compound; symmetry; system; method; remark; result; measured
Sr2Ni3F10; C2/m; -; PBE+U; -; "a 18.26 Å; cell parameter along the b axis 5.924 Å; c-axis lattice parameter 7.626 Å; conventional unit cell angle β 110.9 °"; -
H4K2Pt; I4/mmm; uniaxial strain ε = -0.8% along [100]; HSE06@PBE; -; theoretical E_g 3.82 eV; -
GaAl2N3; Immm; -2% biaxial strain in the (001) plane; HSE06@PBE; -; theoretical E_g 3.88 eV; GaAl2N3 (alloy, P63mc): band gap = 4.87 eV (film, optical transmittance and reflectance)
germanium diselenide; I-42d; uniaxial strain ε = +1.5% along [001]; HSE06; -; theoretical E_g 2.48 eV; unstrained GeSe2 (amorphous): optical gap = 2.25 eV
CN2Ta2Ti; Pm; -; WC; doubtful: it includes the strain energy of another functional's geometry; ΔE_f -1.18 eV per atom; -
TiSnSi2O8; P3; at 1.5 GPa; PBEsol; doubtful; ΔV/V_0 -5.266 %; -
La2O6PbTi; R-3; -; PBE; -; "a 6.129 Å; c-axis lattice parameter 14.18 Å; density 6.790 g/cm^3; average nearest-neighbour interatomic distance 2.124 Å"; -
HfSe8TiZr2; P-4m2; -; HSE06; -; theoretical E_g 0.91 eV; -